Simulation summary

We ran r2SCAN+rVV10 on Mg3Zn2O5 (R-3m) (at 8 GPa) and found that its hole effective mass (harmonic mean over directions) is 1.207 m_0.
When Lu2CoAl8 (P4/mmm, #123) (+0.75% [100]/[001] shear strain) is calculated with DFT-PBEsol, the D(E) averaged from about 0.4 eV below to about 0.4 eV above EF is 0.319 states/eV per atom, the strain energy is 0.215 meV/atom and the stress in shear is 0.539 GPa.
We ran DFT-PBE on Cu and found that its bulk modulus K is 144 GPa. In experiments on it, the bulk modulus is 140 GPa (fcc).
When Pt2GeSi (Pmma, #51) (-2% (001) biaxial strain) is calculated with DFT-PBEsol, the volume per atom is 14.7 Å³ per atom.
When GeBi2S2Te2 (I-4m2, #119) (at 2 GPa) is calculated with PET-MAD-S 1.6 (machine-learned potential), the volume per atom is 27.2 Å³ per atom.
When Si2CGe (I-42d) (+1% biaxial strain in the (001) plane) is calculated with DFT (r2SCAN), the wavenumber of the lowest-lying optical phonon at the Brillouin zone centre (negative if imaginary) is 164.1 cm⁻¹.
When Rb2Te (P6_3/mmc, #194) (at 3 GPa) is calculated with DFT (LDA), the volume per atom is 33.6 Å³ per atom.
We ran DFT-PBEsol on Al3PAs2 (P3m1, #156) and found that its volumetric mass density is 3.282 g/cm3, its nearest-neighbor distance averaged over all atoms is 2.413 angstrom, its cell length a is 3.967 angstrom, its c lattice constant is 9.717 angstrom and its mean bond length between the Al site and its 4 nearest neighbours is 2.430 angstrom.
We ran DFT-PBEsol on anti-CdCl2-type Cs2O (-0.75% (0001) biaxial strain) and found that its (0001) out-of-plane strain is 0.543 %.
When MnZn4S5 (P3m1) is calculated with DFT (r2SCAN), the largest local spin magnetic moment μ_spin is 4.404 μB.
When cubic perovskite BaTiO3 is calculated with DFT-PBEsol (remark: doubtful), the hole effective mass (harmonic mean over directions) is 1.089 m_0.
When AuBe (Pm-3m, #221) is calculated with DFT (LDA), the volume per atom is 12.3 Å³ per atom. Measurements on AuBe (P213) find a volume of 12.71 Å³/atom (diffraction).